SnNbS4, sheet / r²SCAN (remark: doubtful: the cell and its end members may not have kept one structure) / mixing energy relative to isostructural SnS2 and NbS2 sheets: 64.52 meV atom⁻¹
ordered Hf0.5Zr0.5N (P4/mmm, No. 123) / PET-OMAD-S (machine-learned potential) / Hill shear modulus: 145.5 GPa / polycrystalline Young's modulus (Hill): 366.8 GPa / elastic stiffness constant C11: 436.9 GPa / elastic stiffness constant C12: 225.9 GPa / elastic stiffness constant C13: 101.5 GPa / elastic stiffness constant C33: 564.0 GPa
SbVTe4 (100) (Pmn21, No. 31), film thickness 7.2 Å / PET-OMAD-S (machine-learned potential) / surface energy γ: 0.28 J/m²
VSnS2Se2 (Pm), sheet, 1 layer / LDA (remark: doubtful: differences from other cells or methods may come from unequal k-meshes, smearings or other settings) / spin polarization near E_F: 13.47 % / largest atomic spin magnetic moment: 0.440 Bohr magnetons
Mn3Sn (P63/mmc) / PBE / net magnetization: 1.28 μB per atom
ordered Mg0.2Hg0.6Zn0.2Te (100) (Imm2, No. 44), film thickness 6.8 Å / PBEsol / calculated direct gap E_g,dir: 0.989 eV
dicopper oxide (Pn-3m, No. 224) / r²SCAN / calculated largest spacing between adjacent energy levels near the Fermi level: 0.705 eV / calculated energy of the lowest unoccupied state relative to the highest occupied state: 0.705 eV; vs experiment: band gap 2.0 eV (0 K)
wurtzite CdSe (P63mc) / PBEsol (remark: doubtful: it includes the strain energy of another functional's geometry) / formation enthalpy: -0.55 eV atom⁻¹; vs experiment: formation enthalpy -140 kJ/mol (298 K, thermochemical tables)
Na2BrF (P4/mmm, No. 123) / PET-MAD-S 1.6 (machine-learned potential) / formation enthalpy: -2.21 eV atom⁻¹
ordered Cs0.25K0.75Cl (11-20) (R-3m, No. 166), film thickness 11.6 Å / PBE / CBM depth below vacuum: 1.42 eV
Zn2CdS2Se (11-20) (P3m1, No. 156), film thickness 5.9 Å / vdW-DF / ionization potential (IP): 6.00 eV
AlGaInAs3 (010) (Imm2, No. 44), film thickness 8.2 Å / PBEsol / surface energy γ: 0.66 J/m²
FeB-type titanium monosilicide / r²SCAN / formation enthalpy: -0.80 eV atom⁻¹; vs experiment: formation enthalpy -145 kJ/mol (direct reaction calorimetry)
wurtzite GaAs (P63mc), (11-20) surface, 10.0 Å film / PBE+D4 / ionization potential (IP): 5.07 eV; vs experiment: GaAs (F-43m): ionisation energy 5.4 eV (clean surface prepared in UHV, approximate)
thallium vanadium sulfide (I-43m, No. 217) / MACE-MPA-0 (machine-learned potential) / V/N: 27.3 Å3/atom; vs experiment: volume 26.41 Å³/atom (diffraction)
FeSi-type ruthenium monosilicide / HSE03 / calculated largest spacing between adjacent energy levels near the Fermi level: 0.812 eV / calculated energy of the lowest unoccupied state relative to the highest occupied state: 0.812 eV; vs experiment: band gap 0.26 eV (electrical transport)
Sn3Si4Ge7 (I-4m2, No. 119), neutral Sn-site vacancy (V_Sn) (site 2 of 2), 28-atom host supercell, chemical potentials taken from the elemental phases / r²SCAN (remark: doubtful: it includes the strain energy of another functional's geometry) / E_f: 3.09 eV
barium boride (R-3m, No. 166), neutral O interstitial (O_i), biaxially strained by +3% in the (111) plane, supercell of 28 atoms, barium-rich / LAK (remark: doubtful: it includes the strain energy of another functional's geometry) / E_f: -1.81 eV
ordered Sc0.6In0.4N (100) (C2/m, No. 12), film thickness 9.2 Å / PBE (remark: doubtful: it includes the strain energy of another functional's geometry) / surface energy γ: 2.18 J/m²
wurtzite GaN (P63mc), (10-10) surface, 13.8 Å film / r²SCAN / ionization potential (IP): 5.97 eV; vs experiment: GaN (P63mc): ionisation energy 7.5 eV (p-type; sum of electron affinity and band gap)
Hf2CN (P4/mmm), (110) surface, 9.1 Å film / PBE / average DOS within approximately ±0.2 eV of the Fermi level: 0.180 states/eV per atom
Au2Ag3Eu (Cmmm, No. 65) / r²SCAN (remark: doubtful) / average DOS within approximately ±0.4 eV of the Fermi level: 0.877 states/eV per atom / spin polarization near E_F: 57.10 %
Ge2BiSbTe5 (010) (Cm, No. 8), film thickness 9.2 Å / HSE06 (remark: doubtful: the step to a band edge, which was taken from another method's bands, may not hold here) / CBM depth below vacuum: 4.70 eV
ordered Cd0.75Zn0.25Te0.25Se0.75 (R3m, No. 160) / SevenNet-0 (machine-learned potential) / V/N: 29.7 Å3/atom
ordered Mg2Si0.75Ge0.25 (Pm-3m, No. 221) / WC / Hill shear modulus: 48.02 GPa / polycrystalline Young's modulus (Hill): 113.1 GPa / largest normal-mode wavenumber at the simulation cell's Brillouin-zone center: 349.2 1/cm / mixing energy relative to Mg2Ge and Mg2Si in the Fm-3m structure: 0.056 meV atom⁻¹ / VRH Poisson's ratio: 0.178 / polycrystalline P-wave velocity: 7.360 km/s
W2MoSi6 (C222), neutral W vacancy, 36-atom cell, from the pure elements / r²SCAN (remark: doubtful: it includes the strain energy of another functional's geometry) / E_f: 2.53 eV
Si2CGe (P3m1, No. 156), As dopant on a Ge site (As_Ge), substitution level 1/9 / r²SCAN / substitution energy: 0.04 eV
tavorite LiHFePO5, neutral O-site vacancy (V_O) (site 5 of 5), 36-atom supercell / r²SCAN (remark: not the ground state) / net magnetic moment of the simulation cell (spin only): 20 Bohr magnetons / largest atomic spin magnetic moment: 4.165 Bohr magnetons
Sb2Se2Te, sheet / HSE06 / calculated largest spacing between adjacent energy levels near the Fermi level: 1.169 eV / calculated energy of the lowest unoccupied state relative to the highest occupied state: 1.169 eV
HfGeO4 (Cmmm), (100) surface, 9.8 Å film / PBE / ionization potential (IP): 7.66 eV
orthorhombic barium titanium oxide, Fe dopant on a Ti site (Fe_Ti), substitution level 1/6 / HSE06 / calculated largest spacing between adjacent energy levels near the Fermi level: 1.629 eV / calculated energy of the lowest unoccupied state relative to the highest occupied state: 1.629 eV / net magnetic moment of the simulation cell (spin only): 4 Bohr magnetons / largest atomic spin magnetic moment: 3.478 Bohr magnetons; vs experiment: undoped BaTiO3 (tetragonal, P4mm): band gap 3.3 eV
ordered Al0.5Ga0.5N (11-20) (P3m1, No. 156), film thickness 9.5 Å / HSE06@PBE / CBM depth below vacuum: 3.22 eV